Q: What does DFT-LDA give for SnCdSb₂ in R3m?
A: The average volume per atom is 33.4 Å³/atom.

Q: What does GFN1-xTB (tight binding) give for ordered Si₀.₅Sn₀.₅ in I4̄m2 (pressurized to 6 GPa)?
A: The average volume per atom is 18.0 Å³/atom.

Task: estimate the DFT (PBE) result for BiLi₂SbS₄ in Pmma (pressurized to 1.5 GPa).
Answer: calculated band gap E_g 0.00 eV

Task: estimate the DFT (PBEsol) result for InTlS₂-III (under biaxial strain of -1% in the (112̄0) plane).
Answer: average volume per atom 22.9 Å³/atom
Experimentally, unstrained InTlS2 (P63/mmc) has a volume of 23.43 Å³/atom (diffraction).

Task: estimate the LAK result for MoTa₂Zr in P2/m (pressurized to 10 GPa).
Answer: density of states N(E) averaged over approximately E_F ± 0.2 eV 0.952 states/eV per atom and average Fermi velocity 3.980 10⁵ m/s

Q: What does DFT-LDA give for TaNbC2 in Imm2?
A: The calculated band gap E_g is 0.00 eV.

Task: estimate the DFT (PBEsol) result for Ni₂FeMn in Pmm2 (-1.2% strain applied along the [100] axis).
Answer: density of states N(E) averaged over approximately E_F ± 0.4 eV 1.194 states/eV per atom, spin polarisation in the vicinity of the Fermi level 16.08 %, largest single-site spin moment (m_max) 2.417 μ_B, E_strain 1.794 meV atom⁻¹ and uniaxial stress (tension positive) -4.102 GPa

Task: estimate the r2SCAN+D3(BJ) result for InGaS3 in R-3 (+1.5% uniaxial strain along [0001]).
Answer: average volume per atom 20.1 Å³/atom

Q: What does r2SCAN meta-GGA give for Pb₆S₃SeTe₂ in C2/m (remark: doubtful)?
A: The electron effective mass is 0.17 mₑ.

Q: What does DFT (PBEsol) give for B2 ZnAu in Pm3̄m (pressurized to 4 GPa)?
A: The density of states N(E) averaged over approximately E_F ± 0.2 eV is 0.228 states/eV per atom, the average Fermi velocity is 14.85 10⁵ m/s and the melting point is 991.7 K.
As measured, ZnAu (β, CsCl type, Pm-3m) at ambient pressure has a melting point of 751 °C.

Task: estimate the SevenNet-0 (machine-learned potential) result for YYbAl2O6 in P-3m1 (+3.6% shear strain between [1-100] and [0001]).
Answer: E_strain 3.249 meV atom⁻¹ and shearing stress (τ) 2.444 GPa

Task: estimate the r2SCAN meta-GGA result for ZnPbK₂As₂ in P6̄m2 (remark: doubtful).
Answer: density of states N(E) averaged over approximately E_F ± 0.2 eV 0.370 states/eV per atom